Simulation summary

compound & space group & case & theory & remark & result & measured \\
\hline
Ca1 H1 Ni1 P1 & No. 186 & - & MACE-MPA-0 (machine-learned potential) & - & G_VRH 31.50 GPa; E_VRH 83.07 GPa; elastic stiffness coefficient c11 114.1 GPa; elastic stiffness coefficient c12 69.73 GPa; elastic stiffness coefficient c13 39.93 GPa; elastic stiffness coefficient c33 160.0 GPa & - \\
rock-salt CdO & - & in the CaO lattice & PET-OMat-S (machine-learned potential) & - & G_VRH 37.99 GPa; E_VRH 101.9 GPa; elastic stiffness coefficient c11 144.8 GPa; elastic stiffness coefficient c12 88.40 GPa; elastic stiffness coefficient c44 46.38 GPa; Poisson's ratio (Voigt–Reuss–Hill average) 0.342 & - \\
potassium uranium fluoride (KUF6) & No. 148 & - & DFT (PBEsol) & - & G_VRH 7.11 GPa; E_VRH 18.18 GPa; elastic stiffness coefficient c11 32.25 GPa; elastic stiffness coefficient c12 13.68 GPa; elastic stiffness coefficient c13 3.44 GPa; elastic stiffness coefficient c33 22.70 GPa & - \\
TiSi & P4/mmm & - & PET-OMAD-S (machine-learned potential) & doubtful: the cell is unstable against strain in DFT & G_VRH 40.71 GPa; E_VRH 112.1 GPa; elastic stiffness coefficient c11 270.9 GPa; elastic stiffness coefficient c12 63.39 GPa; elastic stiffness coefficient c13 103.0 GPa; elastic stiffness coefficient c33 289.7 GPa & TiSi (Pnma): Young's modulus 264 GPa (polycrystal, nanoindentation at 50 mN) \\